We ran DFT-r2SCAN on the (111) surface of cuprite (copper(I) oxide) (thickness t = 9.7 Å) and found that its IP is 4.85 eV. Experimentally, it has an ionisation energy of 5.78 eV ((111) face, 90 K, 6 eV laser photoemission). When the (112̄0) surface of GaAl₂As₃ (P3m1) (thickness t = 4.0 Å) is calculated with r²SCAN+D4, the electron affinity χ is 3.66 eV. When the (112̄0) surface of In₂GaP₂As (P3m1) (thickness t = 6.2 Å) is calculated with DFT-PBEsol, the surface formation energy is 0.66 J m⁻². When the (100) surface of MoGe₂ (molybdenum digermanide) (Pnma) (thickness t = 6.3 Å) is calculated with MACE-MPA-0 (machine-learned potential), the surface formation energy is 1.52 J m⁻². We ran r²SCAN+rVV10 on a neutral Te vacancy defect in WNbS₃Te (P3m1) (cell size N_atoms = 24) (remark: doubtful) and found that its density of states N(E) averaged over approximately EF ± 0.4 eV is 0.276 states/eV per atom. When a neutral Cd vacancy defect (site 6 of 6) in Cd₆SSe₅ (P3m1) (36-atom supercell, referenced to the pure elements) is calculated with DFT-r2SCAN (remark: doubtful: it includes the strain energy of another functional's geometry), the formation energy is 3.73 eV. When Ge₃Sb₂Se₂STe₃ (Cm) is calculated with SCAN (remark: doubtful), the orientationally averaged effective hole mass (harmonic average) is 0.118 m0. When the (112̄0) surface of Sn₄GeSeTe₄ (R3m) (thickness t = 8.7 Å) is calculated with DFT-HSE06, the IP is 4.92 eV. When S on the Br site in a sheet of NiBr₂ (nickel(II) bromide) (1 of 24 replaced) is calculated with r²SCAN+rVV10, the total spin moment ms of the cell is 23 μB and the maximum spin magnetic moment on a single atom is 1.531 μB. When a neutral Al-on-Li antisite (5-fold site) in Li4AlTaO6 (Amm2) (36-atom cell) is calculated with DFT-PBEsol (remark: doubtful: the moment doesn't fit the electron count, so bands are partly filled on this k-mesh), the total spin moment ms of the cell is 1.007 μB and the maximum spin magnetic moment on a single atom is 0.526 μB. When Si2CGe (Pmn21) is calculated with DFT-PBEsol, the density of states N(E) averaged over approximately EF ± 0.2 eV is 0.173 states/eV per atom. We ran PW91 on the (001) surface of B1 zirconium nitride (thickness t = 18.2 Å) and found that its work function φ is 2.01 eV. When ZrN (Fm-3m) is measured, the work function is 3.9 eV. We ran DFT-PBEsol on the (112̄0) surface of ZnHgSSe (R3m) (thickness t = 6.1 Å) and found that its mean nearest-neighbor separation is 2.358 Å, its slab thickness between the outermost nuclei is 4.459 Å and its shortest interatomic distance is 2.252 Å. We ran rev-vdW-DF2 on a neutral S vacancy defect (site 4 of 4) in NbWMo₂S₈ (Pmm2) (cell size N_atoms = 24) and found that its density of states N(E) averaged over approximately EF ± 0.4 eV is 0.238 states/eV per atom. We ran WC on Mg₂CuAg₃ (R3̄m) and found that its V/N is 17.7 Å³ per atom. When ZrTiSi2 (P21/m) is calculated with DFT-PBE, the density of states N(E) averaged over approximately EF ± 0.2 eV is 0.306 states/eV per atom. When Fe₂NiPt₅ (I4/mmm) is calculated with BLYP, the magnetic moment per atom is 1.11 μ_B/atom. When BaSrGa₃Al (P3m1) is calculated with DFT-PBEsol, the density of states N(E) averaged over approximately EF ± 0.4 eV is 0.573 states/eV per atom. We ran r²SCAN+rVV10 on a 2D slab of Sn₂SSe (Amm2) (2-layer) and found that its cleavage energy is 0.51 J m⁻². When the (100) surface of stishovite (silica) (P4₂/mnm) (thickness t = 10.5 Å) is calculated with DFT-PBE, the IP is 8.60 eV. Experiment gives SiO2 (amorphous) an ionisation energy of 9.4 eV. We ran DFT-PBE on a neutral Cu vacancy defect in AuCu (P6̄m2) (cell size N_atoms = 36) (remark: doubtful) and found that its density of states N(E) averaged over approximately EF ± 0.4 eV is 0.316 states/eV per atom. We ran PBE+D3(BJ) on HfTaPtSe₆ (Cm) (remark: doubtful) and found that its density of states N(E) averaged over approximately EF ± 0.2 eV is 0.417 states/eV per atom. When the (110) surface of zinc-blende AlP (F-43m) (11.7 Å film) is calculated with DFT-HSE06, the electron affinity χ is 4.23 eV. We ran rev-vdW-DF2 on HfTe₂ (hafnium ditelluride) (P3̄m1) and found that its V/N is 30.9 Å³ per atom. We ran DFT-PBEsol on a neutral Ag-on-Se antisite defect in chalcopyrite silver indium selenide (32-atom supercell, referenced to the pure elements) (remark: doubtful) and found that its formation energy is 2.37 eV. When a slab cut parallel to the (111) plane of CaCl₂ (calcium chloride) (thickness t ≈ 8 Å) is calculated with PBE+D3, the IP is 7.34 eV. When Ta₃CN₂ (Cm) is calculated with DFT (LDA), the density of states N(E) averaged over approximately EF ± 0.4 eV is 0.402 states/eV per atom. We ran PBE+rVV10L on P on the Se site (site 1 of 3) in SnPtSSe₃ (P3m1) (1 of 12 replaced) (remark: doubtful: it includes the strain energy of another functional's geometry) and found that its ΔE_sub is 0.58 eV. When Ta₂VC₃ (I4/mmm) is calculated with MACE-MPA-0 (machine-learned potential), the C44 is 164.1 GPa. We ran DFT-PBEsol on a neutral Al vacancy (site 2 of 3) in Ti3Al3Si2C4 (P3m1) (48-atom cell, from the pure elements) and found that its formation energy is 4.12 eV. When the (110) surface of Mo (molybdenum) (Im3̄m) (thickness t = 20.1 Å) is calculated with MEAM (force field), the surface formation energy is 2.84 J m⁻². When Mo (bcc, Im-3m) is measured, the mean surface energy is 2.2 J/m². When Bi2S2Se (P2/m) is calculated with optB88-vdW, the formation energy from the elements is -0.57 eV atom⁻¹.